Simulation summary

formula & symmetry & system & method & remark & mean atomic volume [Å³/atom] & experiment \\
\hline
tetragonal HfNi4Ge2 & P4_2/mnm & - & PBE & - & 13 & - \\
hexagonal AlBNP & P-6m2 & -2% axial strain in the [11-20] direction & PBE+D3(BJ) & - & 14 & - \\
orthorhombic Co3NiSi8 & Cmmm & (001)-plane biaxial strain: -1.6% & GFN1-xTB (tight binding) & - & 14 & - \\
cubic Sr2SnTiO6 & Fm-3m & - & rigid-ion Morse (force field) & - & 13 & - \\
HfSSe & P3m1 & -0.75% uniaxial strain along [1-100] & PBE+D3(BJ) & - & 23 & - \\
monoclinic ordered ZrTa0.5Nb0.5Si2 & P2/m & (100)-plane biaxial strain: -1% & PET-OMAD-S (machine-learned potential) & - & 18 & - \\
monoclinic B2NP & C2/m & under 1 GPa & LDA & - & 12 & - \\
fcc iron & Fm-3m & - & LAK & not the ground state; doubtful & 13 & volume 11.89 Å³/atom (diffraction) \\
tetragonal TiWCo6 & P4/mmm & (001)-plane biaxial strain: +2.25% & PBE & - & 12 & - \\
monoclinic ordered Zr0.5Ti0.5Si0.5Ge0.5 & Pm & under 12 GPa & LDA & - & 15 & - \\
Li2SiO3 & Cmc21 & - & PET-OMat-S (machine-learned potential) & - & 10 & volume 9.83 Å³/atom (298 K, diffraction) \\
NbMoS4 & R3m & - & GFN1-xTB (tight binding) & - & 17 & - \\
Ti4WC5 & R-3m & +1.6% biaxial strain in the (0001) plane & GFN1-xTB (tight binding) & - & 10 & - \\
trigonal SbGaAs2 & P3m1 & - & LDA & - & 27 & - \\
tetragonal Fe2Co2Ni & I4mm & - & PET-OMat-S (machine-learned potential) & - & 11 & - \\
tetragonal SrSbP & P4/nmm & (001)-plane biaxial strain: +1.6% & PET-MAD-S 1.6 (machine-learned potential) & - & 30 & - \\
cubic aluminum & Ia-3d & - & SevenNet-l3i5 (machine-learned potential) & - & 24 & Al (Fm-3m): volume 16.41 Å³/atom (diffraction) \\
monoclinic InGaAlAs3 & Cm & - & PBE+D3 & - & 25 & - \\
Re3B & Cmcm & - & PBE+rVV10L & - & 12 & volume 12.21 Å³/atom (diffraction) \\
orthorhombic calcium plumbate & Pbam & - & r2SCAN+D3(BJ) & - & 14 & volume 13.73 Å³/atom (diffraction) \\
orthorhombic W3Cu & Cmmm & under 4.5 GPa & EAM (force field) & - & 15 & - \\
trigonal In3NPAs & P3m1 & - & LDA & - & 22 & - \\
tetragonal Pb4C3Ge & P-4m2 & under 2 GPa & PBEsol & - & 21 & - \\
hexagonal tin carbide & P6_3mc & - & PBEsol & - & 16 & - \\